HSE06 gives CaScAg2Pb2 (#164) a density of states within about 0.2 eV of the Fermi level of 0.373 states/eV per atom.
HSE12s predicts that Pt2CuGa (#123) has a calculated band gap of 0.0 eV.
r2SCAN predicts that calcia (CaO) (+3% shear deformation between [110] and [001]) has a calculated smallest direct gap of 4.508 eV. Measurements on unstrained CaO (Fm-3m) find a smallest direct gap of 7.08 eV (assigned to Γ though others put the least direct gap at X, at an unstated temperature).
mBEEF predicts that LiYS2 (#141) (+1.6% biaxial (001) strain at constant perpendicular cell length) has an energy relative to the unstrained cell of 5.237 meV/atom and a mean in-plane stress, positive in tension of 2.596 GPa.